Simulation summary

Compound; Symmetry; System; Method; Remark; Result; measured
CdSiSb₂; P4/mmm, tetragonal; cell parameters taken from ZnSiSb₂; DFT-PBEsol; -; near-Fermi-level density of states (DOS, window half-width ≈ 0.2 eV) 0.469 states/eV per atom; -
K2TaBiO6; P4/mmm; at 10 GPa; revTPSS; doubtful; near-Fermi-level density of states (DOS, window half-width ≈ 0.2 eV) 0.069 states/eV per atom; -
Sn₂Si₃CGe₄; R3m, rhombohedral; -; DFT-PBE; -; near-Fermi-level density of states (DOS, window half-width ≈ 0.2 eV) 0.095 states/eV per atom; -
δ2-molybdenum mononitride; -; -; DFT (LDA); -; "near-Fermi-level density of states (DOS, window half-width ≈ 0.2 eV) 0.768 states/eV per atom; shear modulus (VRH average) 139.0 GPa; C12 278.5 GPa; C44 102.3 GPa; polycrystalline shear wave velocity 3.850 km/s; elastic Debye temperature θD 602.7 K"; MoN (P63mc): shear modulus 190 GPa (ultrasonic sound velocities)
TiHfCSi; R3m, rhombohedral; P = 6 GPa; DFT-PBE; -; "near-Fermi-level density of states (DOS, window half-width ≈ 0.2 eV) 0.379 states/eV per atom; ⟨vF⟩ 5.022 10⁵ m/s"; -
inverse perovskite Sc₃InC; -; -; DFT-PBE; doubtful; near-Fermi-level density of states (DOS, window half-width ≈ 0.2 eV) 0.152 states/eV per atom; -
ScCl; R-3m; -; r2SCAN+rVV10; -; "near-Fermi-level density of states (DOS, window half-width ≈ 0.2 eV) 1.553 states/eV per atom; ⟨vF⟩ 1.148 10⁵ m/s"; -
ThGeTe; I4/mmm, tetragonal; -; DFT (LDA); doubtful; near-Fermi-level density of states (DOS, window half-width ≈ 0.2 eV) 0.163 states/eV per atom; -
ordered Hf₀.₅Zr₀.₂₅Ti₀.₂₅N; P2/m, monoclinic; -1.5% biaxial strain parallel to (001); DFT-PBEsol; -; "near-Fermi-level density of states (DOS, window half-width ≈ 0.2 eV) 0.373 states/eV per atom; elastic strain energy 7.588 meV per atom; average in-plane stress (σxx + σyy)/2 (tensile > 0) -7.405 GPa"; -
CaCdPb; P6̄2m, hexagonal; -; revPBE; -; near-Fermi-level density of states (DOS, window half-width ≈ 0.2 eV) 0.177 states/eV per atom; -
WNbSSe3; -; sheet; DFT-r2SCAN; -; near-Fermi-level density of states (DOS, window half-width ≈ 0.2 eV) 0.577 states/eV per atom; -
PtPdSi2; Pmn21; -3% uniaxial strain along [100]; DFT-PBE; -; "near-Fermi-level density of states (DOS, window half-width ≈ 0.2 eV) 0.290 states/eV per atom; elastic strain energy 3.926 meV per atom; tension-positive uniaxial stress -2.752 GPa"; -